Computed values

compound	symmetry	case	theory	remark	result	lab value
MgZnSn2O6	R3	Al substituting for Zn, 1 in 4	DFT (PBEsol)	-	calculated width of the largest electronic gap close to EF 1.812 eV; calculated energy gap between occupied and unoccupied states 0.000 eV	-
zinc blende aluminum arsenide	F-43m	-	r²SCAN0	-	calculated width of the largest electronic gap close to EF 2.991 eV; calculated energy gap between occupied and unoccupied states 2.991 eV	band gap = 2.15 eV (zinc blende, 300 K, indirect)
HgCdSSe	Pmm2	neutral Se on the Hg site (Se_Hg), 32-atom cell	r2SCAN meta-GGA	doubtful	calculated width of the largest electronic gap close to EF 0.425 eV	-
ordered GaP0.5As0.5	Cm	-	PBEsol+D3(BJ)	-	calculated width of the largest electronic gap close to EF 1.089 eV; calculated energy gap between occupied and unoccupied states 1.089 eV	GaP0.5As0.5 (alloy, F-43m): band gap = 2.0 eV (300 K)
Mg4ZrTiO8	C2/m	neutral O vacancy (next to 3 Mg and 1 Ti), 28-atom cell	DFT (PBEsol)	-	calculated width of the largest electronic gap close to EF 2.301 eV; calculated energy gap between occupied and unoccupied states 0.071 eV	-
MoWSe2Te2	P3m1	Bi-on-Se substitution (Bi_Se) (next to 3 Mo), 1 in 8	DFT (PBEsol)	-	calculated width of the largest electronic gap close to EF 0.426 eV; calculated energy gap between occupied and unoccupied states 0.000 eV	-
boron nitride	-	Al-on-B substitution (Al_B) in a sheet, 1 in 16	HSE06 hybrid DFT	-	calculated width of the largest electronic gap close to EF 4.928 eV; calculated energy gap between occupied and unoccupied states 4.928 eV	-
TaLi2PO6	R3	-	DFT (PBE)	-	calculated width of the largest electronic gap close to EF 3.689 eV; calculated energy gap between occupied and unoccupied states 3.689 eV	-
GaAlN2	Pmn21	As substituting for N (next to 1 Al and 3 Ga), 1 in 16	HSE06@PBE	-	calculated width of the largest electronic gap close to EF 3.197 eV; calculated energy gap between occupied and unoccupied states 3.197 eV	-
SnZrSSe3	P3m1	Al-on-Sn substitution (Al_Sn), 1 in 4	DFT-LDA	-	calculated width of the largest electronic gap close to EF 0.222 eV; calculated energy gap between occupied and unoccupied states 0.000 eV	-
GeSi2	P3m1	In-on-Ge substitution (In_Ge) (site 2 of 2), 1 in 8	HSEsol	-	calculated width of the largest electronic gap close to EF 0.583 eV; calculated energy gap between occupied and unoccupied states 0.000 eV	-
MoS2	-	neutral S vacancy in a sheet, under +1.2% of biaxial strain in its plane, 36-atom cell	HSE06 hybrid DFT	-	calculated width of the largest electronic gap close to EF 1.620 eV; calculated energy gap between occupied and unoccupied states 1.620 eV	-
4H-SiC	P63mc	neutral C vacancy (site 1 of 2), 32-atom cell	HSE06 hybrid DFT	-	calculated width of the largest electronic gap close to EF 1.397 eV; calculated energy gap between occupied and unoccupied states 0.163 eV	undoped SiC (4H, P63mc): band gap = 3.26 eV (below 5 K)
ordered Ge0.8Si0.2	Imm2	-	HSE06 hybrid DFT	-	calculated width of the largest electronic gap close to EF 1.039 eV; calculated energy gap between occupied and unoccupied states 1.039 eV	Ge0.8Si0.2 (alloy, Fd-3m): band gap = 0.86 eV (single crystal)
Pb3ZrTi2O9	Pmm2	Cu substituting for Pb (site 2 of 2), 1 in 6	HSEsol	-	calculated width of the largest electronic gap close to EF 3.390 eV; calculated energy gap between occupied and unoccupied states 3.390 eV; net spin magnetic moment per cell 1 Bohr magnetons; highest spin magnetic moment among all atomic sites 0.653 Bohr magnetons	-
Sc2InN3	P-3m1	Pb substituting for In, under +3% of biaxial strain in the (0001) plane ({111} on the underlying cubic axes), 1 in 4	DFT-LDA	-	calculated width of the largest electronic gap close to EF 0.548 eV; calculated energy gap between occupied and unoccupied states 0.000 eV	-